Computed values

## Sr2HfO4 (I4/mmm, no. 139), P = 15 GPa
MACE-MPA-0+D3(BJ) (machine-learned potential) results
mean atomic volume: 13.9 Å³/atom

## Ni2GeS4 (Fd-3m, no. 227)
PBEsol results
mean atomic volume: 16.3 Å³/atom

## YHfNO2 (I2_12_12_1, no. 24), P = 5 GPa
r2SCAN results
mean atomic volume: 12.7 Å³/atom

## ZrAuGa (P6_3/mmc, no. 194)
revTPSS results
remark: doubtful: it includes the strain energy of another functional's geometry
formation enthalpy: -0.64 eV/atom

## Bi2GaSbTe6 (Cm)
r²SCAN+rVV10 results
mean atomic volume: 33.4 Å³/atom

## Hf3Mn2Ag (P4/mmm, no. 123), P = 15 GPa
PBEsol+DMFT results
max. long-lived d moment (PM state): 0.246 μB
max. instantaneous d moment: 1.762 μB
quasiparticle mass enhancement 1/Z: 1.211

## Eu2CuAu3Pb4 (C222, no. 21)
r2SCAN results
magnetization M: 1.40 Bohr magnetons per atom

## Y3TaO7 (Cmcm, no. 63), (010) biaxial strain, ε = -2%
HSE06 results
calculated Eg (direct): 5.029 eV

## Ti (P6/mmm), -0.5% uniaxial strain along [0001]
PBEsol results
remark: doubtful: the average over energy may be far from the value at the Fermi level itself, and can even change the other way
near-Fermi-level density of states (DOS, window half-width ≈ 0.2 eV): 0.999 states/eV per atom

## 2H-silver aluminum oxide, +6.75% shear, axes [0001] and [11-20]
HSE06 results
remark: doubtful: two programs disagree under PBEsol
hole effective mass (harmonic mean over directions): 3.470 mₑ

## C4F6 (R-3m)
SCAN0 results
calculated energy gap: 8.70 eV

## tetragonal InTe (I4/mcm)
BEEF-vdW results
mean atomic volume: 35.3 Å³/atom
measured: InTe (Fm-3m): volume = 29.22 Å³/atom (diffraction)